Computed values

TaWMo2Se8 (P-6m2, #187), (0001) in-plane biaxial strain of -3% by GFN1-xTB (tight binding) (remark: doubtful: it relaxed to a cell whose proportions differ from the given one's by over 8%) -> volume per atom 18.4 A^3/atom
Ge (P43212), +1.5% biaxial strain in the (100) plane by PBEsol -> photon energy at which the absorption coefficient reaches 10 μm⁻¹ 0.977 eV, 589 nm reflectivity 65.14 %, RI at 589 nm 5.626, extinction coefficient k at 589 nm 4.544, RI at 193 nm 0.753, extinction coefficient k at 193 nm 2.460 [lab value: unstrained Ge (Fd-3m): refractive index 3.98 (298 K, low-frequency limit)]
Fe5RhPt2 (I4/mmm), +2% biaxial strain in the (001) plane by PBEsol -> average DOS within approximately ±0.2 eV of the Fermi level 1.224 states/eV per atom, degree of spin polarisation around EF -29.77 %, largest atomic spin magnetic moment 2.770 μB, E_MAE (easy axis > 0) 1.060 meV per atom, magnetocrystalline anisotropy energy density (positive for an easy axis) 13.19 MJ/m³, M_orb for the most magnetic atomic species 0.080 μB
neon (Ne) (Fm-3m, #225) by PET-OMat-S+D3(BJ) (machine-learned potential) -> volume per atom 21.6 A^3/atom
TaTiW2Si4C8 (Cm, #8) by r2SCAN -> avg. NN distance at the Ti site (4 neighbors) 2.024 Å
UAsTe (P4/nmm, #129), (001) in-plane biaxial strain of +3% by HISS (remark: doubtful: the run may have ended in a false, metastable or unconverged electronic or spin state) -> magnetic moment 0.74 μ_B/atom [lab value: unstrained UAsTe (I4/mmm): saturation moment per atom 0.43 μB (magnetization)]
TaCo5Al4 (P4/mmm, #123), P = 12 GPa by HSE06 -> calculated band gap Eg 0.00 eV
Mg2CdZn2S5 (I-4m2, #119) by PBEsol (remark: without LO-TO splitting) -> highest optical phonon frequency at Γ 409 cm-1
C8H12O4 (P-1), at 8 GPa by r²SCAN+D3(BJ) -> lowest Γ-point phonon frequency excluding acoustic modes (imaginary reported as negative) 103.5 cm-1
Rb5LiSbAs (R3m, #160), cell parameters taken from K5LiSbAs by HSE06 -> conduction-band effective mass 0.18 m_e
SrAsH (R3m), -1.5% biaxial strain in the (0001) plane by HSE06 -> calculated lowest direct bandgap 2.339 eV, harmonic mean of the directional hole effective masses 0.271 m_e, median energy of optical excitations 5.317 eV, elastic strain energy 2.539 meV per atom, half-trace of the in-plane stress tensor (compression negative) -1.176 GPa
C2H5F6N2As (P21/c, #14) by PBE0 -> calculated band gap Eg 8.38 eV
Pb4ZnSeTe4 (R3m) by r2SCAN (remark: doubtful: this method may have relaxed the cell to another structure than the given one) -> harmonic mean of the directional hole effective masses 2.077 m_e
ordered GaAs0.75P0.25 (P-43m, #215) by GFN1-xTB (tight binding) -> G_Hill 28.94 GPa, Hill Young's modulus EH 74.86 GPa, second-order elastic constant C11 88.62 GPa, second-order elastic constant C12 46.22 GPa, second-order elastic constant C44 35.65 GPa, Poisson's ratio (Voigt–Reuss–Hill average) 0.293
KYHfTiO6 (F-43m, #216) by LDA (remark: doubtful) -> harmonic mean of the directional hole effective masses 1.159 m_e
orthorhombic yttrium chromite by r²SCAN+rVV10 (remark: not the ground state) -> magnetic moment 0.60 μ_B/atom
FeSn4 (P4/mcc, #124) by N12 (remark: without LO-TO splitting) -> highest optical phonon frequency at Γ 266 cm-1
famatinite-type In0.75Ga0.25As, +3% strain applied along the [001] axis by r2SCAN -> average transverse strain -0.987 %
CsFe2Sb2 (I4/mmm) by r2SCAN -> magnetic moment 1.00 μ_B/atom
Y2ScBiS6 (C2/m) by WC -> calculated band gap Eg 0.54 eV
barium vanadium sulfide (BaVS3) (Pm-3m, #221), P = 2 GPa by PBEsol+DMFT -> calculated band gap Eg 0.00 eV
RhPd4Zn5 (P4/mmm, #123), +2% strain applied along the [001] axis by PBEsol+DMFT -> largest long-lived d-shell local moment in the paramagnetic state 0.027 μB, highest instantaneous on-site magnetic moment of the d electrons 0.991 μB, ratio of the quasiparticle effective mass to the band mass 1.016
SbScO3 (R3m) by HSE06 -> calculated lowest direct bandgap 4.782 eV
Ta4IrZn3 (Pmmm, #47) by r2SCAN -> incompressibility 195 GPa